PBEsol predicts that monoclinic Sc₆InBAl₄N₁₂ (Cm) has a V/N of 12.2 Å3/atom.
HSE03 predicts that NaSrHgBi (F-43m) (-1.5% biaxial strain in the (001) plane) (remark: doubtful) has a mh* (harmonic average over directions) of 0.239 m_0.
HSE06 gives La3FeO6 (Cmc21) an E_onset (α = 10 μm⁻¹) of 5.319 eV, a R at 589 nm of 10.76 %, a refractive index n (λ = 589 nm) of 1.976, a k at 589 nm of 0.000, a refractive index n (λ = 193 nm) of 2.304 and a k at 193 nm of 0.425.
PBEsol gives orthorhombic lithium metagermanate (Cmc2₁) a V/N of 10.6 Å3/atom. In experiments on Li2GeO3 (Cmc21), the volume is 10.66 Å³/atom (diffraction).
r²SCANh gives AlB6Sb7 (R3) a computed min. direct gap of 2.400 eV.
revTPSS predicts that PbBiPO6 (P312) has a mh* (harmonic average over directions) of 0.721 m_0.
PET-OMat-S (machine-learned potential) gives PdTlSe (C2/m) a lowest q = 0 optical phonon frequency ν_opt (minus sign if imaginary) of 45.21 cm⁻¹.
r2SCAN predicts that orthorhombic Co₅IrSc₆ (Cmmm) (uniaxial strain ε = +4.5% along [001]) (remark: doubtful) has a highest spin moment of any atom of 1.212 μB, a strain energy Es of 16.11 meV per atom and a uniaxial stress (+ tensile, − compressive) of 6.954 GPa.
AM05 gives orthorhombic Ir₂RhSc₃Ge₃ (Amm2) (remark: doubtful: it includes the strain energy of another functional's geometry) a heat of formation of -0.98 eV per atom.
r2SCAN gives Hf5C4O (R-3m) a ρ of 12.79 g/cc, an average nearest-neighbor distance of 2.271 Å, a lattice parameter a of 3.282 Å, a c of 39.93 Å and a ⟨d⟩ from the Hf site to its 6 NNs of 2.317 Å.
PBEsol predicts that rhombohedral PbCd₄S₅ (R3m) has a me* of 0.22 m_0.
LDA gives monoclinic SnTiS₂Se₂ (C2/m) (+1.6% isotropic strain within the (100) plane) an average DOS within approximately ±0.2 eV of the Fermi level of 0.271 states/eV per atom.
HSE06 predicts that rhombohedral SrBaPBr (R3m) has a V/N of 34.8 Å3/atom.
vdW-DF2 predicts that monoclinic P₂Te₃ (C2/m) (remark: without LO-TO splitting) has a top zone-centre optical mode of 247 cm⁻¹.
HSE06 gives tetragonal MoRb₂OCl₅ (I4mm) a ρ of 2.953 g/cc, an average nearest-neighbor distance of 2.506 Å, a lattice parameter a of 7.207 Å, a c of 9.962 Å and a ⟨d⟩ from the Rb site to its 12 NNs of 3.589 Å.
PBEsol gives orthorhombic dicalcium plumbide (Pnma) (remark: doubtful: it relaxed to a cell whose proportions differ from the given one's by over 8%) a heat of formation of -0.61 eV per atom. As measured, it has a formation enthalpy of -215.6 kJ/mol.